{"compound": "orthorhombic Fe1 Ge1 Ta1", "space_group": "Pnma, no. 62", "method": "r²SCAN", "hyperbolic window width ΔE [eV]": 0.00, "metric chroma (C*)": 2, "lightness in CIE L*a*b* colour space": 76, "CIELAB a*": 1, "b*": 2, "smallest principal value of ħω_p [eV]": 2.18}
{"compound": "YAsS", "space_group": "Pnma", "method": "r²SCAN+rVV10", "K0 [GPa]": 90}
{"compound": "orthorhombic Ba1 Br1 O2 Sb1", "space_group": "Cmcm, no. 63", "system": "(131) slab", "method": "r²SCAN+rVV10", "E_surf [J/m2]": 0.6}
{"compound": "rhombohedral As1 Bi3 Te6", "space_group": "R3m, no. 160", "system": "(0001) slab", "method": "r²SCAN+rVV10", "E_surf [J/m2]": 0.2}
{"compound": "orthorhombic As1 In1 O3", "space_group": "Pnma, no. 62", "method": "PBE0", "formation energy per atom [eV per atom]": -1.4}
{"compound": "tetragonal Sb1 Zr2", "space_group": "I4/mmm, no. 139", "method": "isotropic Eliashberg theory in r²SCAN", "isotropic Eliashberg Tc [K]": 0.2}
{"compound": "orthorhombic In1 Nb2 S4", "space_group": "Imm2, no. 44", "method": "r²SCAN", "ρ [g cm⁻³]": 4.58, "decomposition energy ΔEd (compound minus competing phases) [meV per atom]": 19, "cohesive energy of the solid [eV per atom]": 5.01, "N(EF) [per eV per atom]": 0.36}
{"compound": "rhombohedral Ga3 Mg1 Pt3", "space_group": "R3m, no. 160", "system": "(01-18) slab", "method": "r²SCAN", "E_surf [J/m2]": 1.1}
{"compound": "trigonal As2 Mg2 Sr1", "space_group": "P-3m1, no. 164", "method": "r²SCAN", "ρ [g cm⁻³]": 3.79, "decomposition energy ΔEd (compound minus competing phases) [meV per atom]": -125, "cohesive energy of the solid [eV per atom]": 3.35}
{"compound": "orthorhombic Ca1 Sr1 Tl1", "space_group": "Pnma, no. 62", "system": "(101) slab", "method": "r²SCAN", "work function [eV]": 2.8}
{"compound": "triclinic aluminum vanadate", "space_group": "P-1, no. 2", "method": "r²SCAN+U", "K0 [GPa]": 122}
{"compound": "Cu7Al", "space_group": "Fm-3m", "system": "(100) surface", "method": "r²SCAN", "E_surf [J/m2]": 1.7}
{"compound": "rhombohedral Ge1 In1 Te1", "space_group": "R-3m, no. 166", "method": "r²SCAN+rVV10", "ρ [g cm⁻³]": 5.61, "decomposition energy ΔEd (compound minus competing phases) [meV per atom]": 38, "cohesive energy of the solid [eV per atom]": 3.32, "N(EF) [per eV per atom]": 0.01}
{"compound": "monoclinic Mg1 O6 Pb2 U1", "space_group": "P21/c, no. 14", "method": "r²SCAN", "net spin moment [μB per atom]": 0.0}
{"compound": "rhombohedral F6 Ni1 Pd1", "space_group": "R-3, no. 148", "system": "wavelength: 589", "method": "HSE06 with independent particles, at long wavelengths", "static refractive index (HSE06, independent-particle approximation)": 1.86, "HSE06 independent-particle birefringence in the long-wavelength limit": 0.033}
{"compound": "monoclinic Ni2 O14 P4 Si1", "space_group": "C2/c, no. 15", "method": "r²SCAN+U", "average volume per atom [Å³/atom]": 12, "experimental value": "volume = 11.64 Å³/atom (295 K, diffraction)"}